DFT results

monoclinic CaBe₂P₂ (C2/m, No. 12) / DFT-PBE (remark: doubtful) / static relative permittivity: 15.4
trigonal ZrSSe (P3m1, No. 156), sheet, 5-layer / PBE+D3(BJ) / CBM effective mass: 0.44 m0
orthorhombic GeSiO₄ (100) (Pmn2₁, No. 31), 8.3 Å thick film / PBE0@PBE / ionization potential (IP): 8.68 eV
tetragonal WTaO₄ (P4̄2₁m, No. 113) / DFT (LDA) / near-Fermi-level density of states (DOS, window half-width ≈ 0.4 eV): 0.383 states/eV per atom
orthorhombic Li₂InFeO₄ (F222, No. 22), Fe-site Co (Co_Fe), substituted fraction x = 1/4 / DFT-PBE / highest spin magnetic moment among all atomic sites: 3.822 Bohr magnetons
trigonal In₂GaN₃ (P3m1, No. 156), In-site Cd (Cd_In) (site 4 of 4), substituted fraction x = 1/12 / DFT-PBE (remark: doubtful: it includes the strain energy of another functional's geometry) / energy of substitution: 1.99 eV
SrCaSn2O6 (Fm-3m) / DFT-PBE / formation energy per atom: -2.12 eV/atom
corundum-type In₂O₃ (R3̄c, No. 167) / PBEsol+D3 / formation energy per atom: -1.69 eV/atom [measured: formation enthalpy = -1.9193 eV/atom (α, 298 K)]
orthorhombic GaAl₂N₃ (Cmc2₁, No. 36), neutral N-on-Ga antisite (N_Ga), periodic cell with 24 atoms / DFT-PBEsol / calculated largest spacing between adjacent energy levels near the Fermi level: 0.534 eV / calculated HOMO-LUMO energy gap ΔEHL: 0.529 eV [measured: GaAl2N3 (alloy, P63mc): band gap = 4.87 eV (film, optical transmittance and reflectance)]
β-Sn₃N₄, neutral N monovacancy (V_N) (site 1 of 2), periodic cell with 28 atoms / PBE+D3 (remark: doubtful) / M_tot per cell: 0.175 Bohr magnetons / highest spin magnetic moment among all atomic sites: 0.020 Bohr magnetons
TiPdSi2 (Pmc21) / DFT-PBEsol / cell length a: 3.728 Å / unit cell dimension b: 4.758 Å / unit-cell edge length c: 6.525 Å / theoretical density: 6.039 g/cc / average nearest-neighbor distance: 2.442 Å / separation of the closest pair of atoms: 2.436 Å
trigonal GeSi₄C (P3m1, No. 156) / PET-OMAD-S (machine-learned potential) / formation energy per atom: 0.31 eV/atom
TiO₂, (001) film, ~9 Å thick, outermost O replaced by Se / DFT-r2SCAN / ionization potential (IP): 6.96 eV
tetragonal TaTiCN (P4/mmm, No. 123), neutral C-on-N antisite (C_N), 32-atom simulation cell, with respect to the elemental phases / AM05 (remark: doubtful: it includes the strain energy of another functional's geometry) / formation energy: 1.32 eV
K2ClBr (R-3m), (11-20) surface, 4.4 Å film / DFT (LDA) / conduction band minimum below the vacuum level: 1.77 eV
wurtzite GaP (P63mc), (10-10) surface, 6.7 Å film / DFT (LDA) / calculated Eg: 1.54 eV [measured: GaP (P63mc): band gap = 2.19 eV (nanostructure, film, 10 K, photoluminescence excitation)]
trigonal VTaNbC₃ (P3m1, No. 156), neutral Nb monovacancy (v_Nb), 24-atom simulation cell, with respect to the elemental phases / PET-MAD-S 1.6 (machine-learned potential) / formation energy: 4.52 eV
fcc Cu (001), 10.9 Å thick film / DFT-PBEsol (remark: doubtful: it includes the strain energy of another functional's geometry) / surface energy: 1.83 J m⁻² [measured: Cu (Fm-3m): mean surface energy = 1.75 J/m² (in ultra high vacuum or helium)]
rhombohedral MgAl (R3̄m, No. 166), Al-site In (In_Al), substituted fraction x = 1/16 / DFT-PBE / energy of substitution: -0.10 eV
monoclinic HfZr₃O₈ (C2/m, No. 12) / DFT (LDA) / calculated Eg: 3.61 eV
monoclinic InAlO₃ (100) (C2/m, No. 12), 12.8 Å thick film / PBE+D3(BJ) / surface energy: 0.68 J m⁻²
trigonal CdZnS₂ (112̄0) (P3m1, No. 156), 5.9 Å thick film / PBE+D4 (remark: doubtful: it includes the strain energy of another functional's geometry) / surface energy: 0.54 J m⁻²
Th2CeO6 (Immm), (001) surface, 17.5 Å film / DFT-HSE06 / calculated smallest direct gap: 3.279 eV
orthorhombic In₂GaAs₂Sb (010) (Imm2, No. 44), 19.3 Å thick film / DFT-PBEsol / surface energy: 0.56 J m⁻²